Computed values

We ran r2SCAN+rVV10 on dolomite-type CaSn(BO3)2 and found that its lowest optical vibration is 169 cm⁻¹, its highest vibration at Γ, with the longitudinal shift is 1401 cm⁻¹ and its total width of the hyperbolic ranges is 341 cm⁻¹. When NaMgAs (space group P4/nmm) is calculated with the Wannier-Mott model (on r2SCAN's masses and permittivity), the radius of the exciton by the Wannier-Mott model is 30.8 Å and the binding energy of the exciton by the Wannier-Mott model is 0.035 eV. We ran r2SCAN+rVV10 on neighborite (NaMgF3) and found that its volume is 11.0 Å³ per atom. As measured, it has a volume of 11.15 Å³/atom (4 K, diffraction). When BaBe2Cl6 (space group C2) is calculated with r2SCAN, the net magnetic moment is 0.00 μB per atom. When CsBCl4 (space group I41/amd) is calculated with time-dependent LDA, the main peak of electron energy loss by TDDFT is 21.8 eV. We ran r2SCAN+rVV10 on ordered PdGe0.5Si0.5Se (space group Pc) and found that its volume is 18.1 Å³ per atom. When ordered Ba0.125Ca0.875BrF (space group P4mm) is calculated with vdW-DF3-opt2, the density is 4.12 g/cm³ and the energy above competing phases is 22 meV/atom. When Bi2InAlS5 (space group P3m1) is calculated with optB86b-vdW, the volume is 24.2 Å³ per atom. We ran r2SCAN on YAs2P3 (space group P-1) and found that its formation energy is -0.61 eV per atom. When YMgSnH (space group P-6m2) is calculated with r2SCAN, the electron mass in the lightest direction is 0.27 mₑ, the electron mass in the heaviest direction is 0.36 mₑ, the density-of-states mass of the electrons is 0.28 mₑ, the electrons' distance to the next band at their edge is 1.76 eV, the electrons' least distance to the next band, among the states near their edge is 1.33 eV and the hole mass in the lightest direction is 0.77 mₑ. When ScSn3 (space group Cmcm) is calculated with PBEsol, the net magnetic moment is 0.00 μB per atom. When Ti3Mo2Ga3H (space group P63/mcm) is calculated with PBE, the formation energy is -0.36 eV per atom. We ran r2SCAN+rVV10 on Rb2Hg3Sn2F12 (space group R-3) and found that its volume is 17.3 Å³ per atom. We ran HSE06+D3 on cubic KTaO3 and found that its formation energy is -2.81 eV per atom. When it is measured, the formation enthalpy is -1408 kJ/mol (perovskite, powder, calorimetry). When CoRh2Zn (space group Fm-3m) is calculated with r2SCAN, the density is 10.40 g/cm³, the cohesive energy is 4.48 eV/atom and the states at Fermi level is 0.796 per eV per atom. We ran vdW-DF3-opt2 on SbTe2 (space group P-3m1) and found that its net magnetic moment is 0.00 μB per atom. We ran r2SCAN+rVV10 on KGe5As5P2 (space group P21/c) (remark: without LO-TO splitting) and found that its highest zone-center phonon frequency is 370 cm⁻¹. When gamma-P3N5 is calculated with strained cells' levels (r2SCAN, without spin-orbit coupling), the holes' deformation potential is 3.1 eV. When BiInS2 (space group R-3m) is calculated with r2SCAN+rVV10, the formation energy is -0.42 eV per atom. When V3Sn (space group Pm-3n) is calculated with r2SCAN, the density is 7.10 g/cm³, the cohesive energy is 4.47 eV/atom and the states at Fermi level is 0.18 per eV per atom. We ran r2SCAN on ThTiGe3 (space group P63/mmc) and found that its volume is 19.8 Å³ per atom. When I-Cu2WS4 is calculated with r2SCAN+D4, averaged at 300 K, the mean hole mass is 1.33 mₑ. We ran HSE06 on Cu2InGaS4 (space group I-4) and found that its calculated least direct gap is 1.67 eV. We ran the Bethe-Salpeter equation (on r2SCAN's bands) on Y3Sb5O12 (space group I-43m) and found that its binding energy of the lowest singlet exciton by the Bethe-Salpeter equation is 0.619 eV, its height of the first bright exciton above the lowest singlet is 0.000 meV, its separation of the lowest singlet from the first that isn't dark is 0.000 meV, its total oscillator strength of the first bright exciton is 5.04 per nm³, its best-polarised oscillator strength of the first bright exciton is 5.0 per nm³ and its height of the lowest singlet exciton above the lowest triplet is 184.5 meV.